{"compound": "LiBa2AgP2", "space_group": "P-6m2", "method": "hybrid DFT (HSE06)", "average electron effective mass [m_e]": 0.43}
{"compound": "CaV2O6", "space_group": "C2/m", "system": "chromium at the vanadium position (Cr_{V}), 25% Cr substitution", "method": "hybrid DFT (HSE06)", "remark": "doubtful", "calculated largest gap near E_F [eV]": 3.226}
{"compound": "Pt4Pd3", "space_group": "Immm", "system": "(010) facet, 3.9 Å thin film", "method": "MACE-MPA-0 (machine-learned potential)", "E_surf [J/m²]": 1.7}
{"compound": "ordered Sn0.25Si0.75", "space_group": "P-4m2", "method": "BEEF-vdW", "calculated gap between the highest occupied and lowest unoccupied levels [eV]": 0.163}
{"compound": "NbPd14Ag", "space_group": "P4/mmm", "system": "iron at the palladium position (Fe_{Pd}) (site 1 of 5), 1-in-28 replacement", "method": "DFT (r2SCAN)", "electronic DOS in a window of about ±0.4 eV centered on the Fermi energy [states/eV per atom]": 0.911, "spin polarisation near the Fermi level [%]": -8.97, "net spin magnetic moment per cell [μ_B]": 5.128, "maximum local spin moment [μ_B]": 3.657}
{"compound": "ordered Ge0.75Si0.25C", "space_group": "Pm", "system": "neutral vacancy on the carbon sublattice (V_{C}) (site 1 of 4), 32 atoms per supercell, pure elements as reference", "method": "PET-OMat-S (machine-learned potential)", "formation energy E_f [eV]": -1.4}
{"compound": "NiB4", "space_group": "R-3m", "system": "(11-20) facet, 8.7 Å thin film", "method": "DFT (r2SCAN)", "mean nearest-neighbor separation [Å]": 1.728, "separation of the film's two opposite outermost atomic planes [Å]": 7.122, "smallest interatomic separation [Å]": 1.617}
{"compound": "V3C2", "space_group": "Cmcm", "method": "PET-OMat-S (machine-learned potential)", "ΔE_f [eV/atom]": -0.5}
{"compound": "MgTe", "space_group": "F-43m", "system": "gallium at the magnesium position (Ga_{Mg}), 1-in-16 replacement", "method": "SCAN+rVV10", "calculated largest gap near E_F [eV]": 1.628, "calculated gap between the highest occupied and lowest unoccupied levels [eV]": 0.389, "experiment": "undoped MgTe (F-43m): band gap = 3.6 eV"}
{"compound": "ordered NbW0.5Mo0.5", "space_group": "P4/mmm", "method": "DFT (PBEsol)", "lowest zone-center optical phonon frequency (negative if imaginary) [1/cm]": 129.3}
{"compound": "LiWF6", "space_group": "Fm-3m", "method": "r²SCAN+SOC", "remark": "doubtful: the average over energy may be far from the value at the Fermi level itself, and can even change the other way", "electronic DOS in a window of about ±0.4 eV centered on the Fermi energy [states/eV per atom]": 0.714}
{"compound": "HfNiZn11", "space_group": "P-1", "method": "r²SCAN+rVV10", "electronic DOS in a window of about ±0.4 eV centered on the Fermi energy [states/eV per atom]": 0.292}
{"compound": "GaAl3P2Sb2", "space_group": "Amm2", "system": "lead at the gallium position (Pb_{Ga}), 1-in-4 replacement", "method": "PBEsol+D3", "remark": "doubtful: it includes the strain energy of another functional's geometry", "energy of substitution [eV]": 1.3}
{"compound": "Sc3Se2S", "space_group": "Immm", "system": "(100) facet, 9.4 Å thin film", "method": "N12", "electronic DOS in a window of about ±0.2 eV centered on the Fermi energy [states/eV per atom]": 0.708}
{"compound": "Cr3C2", "space_group": "Cmcm", "method": "TM", "remark": "doubtful: it includes the strain energy of another functional's geometry", "ΔE_f [eV/atom]": -0.1, "experiment": "Cr3C2 (orthorhombic, Pnma): formation enthalpy = -0.1822 eV/atom"}
{"compound": "Ni5GeSi", "space_group": "P4/mmm", "system": "aluminum at the germanium position (Al_{Ge}), 1-in-4 replacement", "method": "DFT (r2SCAN)", "energy of substitution [eV]": -0.6}
{"compound": "Ni2CuIn", "space_group": "I4/mmm", "system": "(100) facet, 5.8 Å thin film", "method": "MS1", "electronic DOS in a window of about ±0.2 eV centered on the Fermi energy [states/eV per atom]": 0.567}
{"compound": "Co4V2Si3Ge", "space_group": "Amm2", "method": "PET-OMat-S (machine-learned potential)", "Hill-averaged shear modulus G_H [GPa]": 47.82, "Hill-averaged Young's modulus [GPa]": 131.9, "highest Γ-point phonon frequency of the simulation cell [1/cm]": 534.6, "E_mix (ref. Co2VSi2 and Co2VGe2, both I4/mmm) [meV/atom]": 2.838, "VRH Poisson's ratio": 0.379, "longitudinal sound velocity v_l (polycrystalline) [km/s]": 6.183}
{"compound": "β-PbO2", "space_group": "P4_2/mnm", "system": "(100) facet, 5.0 Å thin film", "method": "N12", "valence band maximum below the vacuum level [eV]": 7.7}
{"compound": "ordered AlAs0.4Sb0.6", "space_group": "Cm", "method": "GW (G0W0 from HSE06)", "calculated energy gap [eV]": 1.7}
{"compound": "Ti5Ge", "space_group": "Cmmm", "system": "(100) facet, 3.9 Å thin film", "method": "DFT (LDA)", "electronic DOS in a window of about ±0.2 eV centered on the Fermi energy [states/eV per atom]": 1.495}
{"compound": "Sc3RuCo2Sn3", "space_group": "P-62m", "method": "hybrid DFT (HSE06)", "magnetization M [μ_B/atom]": 0.2}
{"compound": "Sc2Hf3NbN6", "space_group": "C2/m", "system": "neutral vacancy on the nitrogen sublattice (V_{N}) (site 1 of 2), 36 atoms per supercell, pure elements as reference", "method": "DFT (PBEsol)", "formation energy E_f [eV]": 3.6}
{"compound": "Sr2GeO4", "space_group": "Fddd", "system": "(010) surface, 5.2 Å film", "method": "DFT (PBEsol)", "E_surf [J/m²]": 0.6}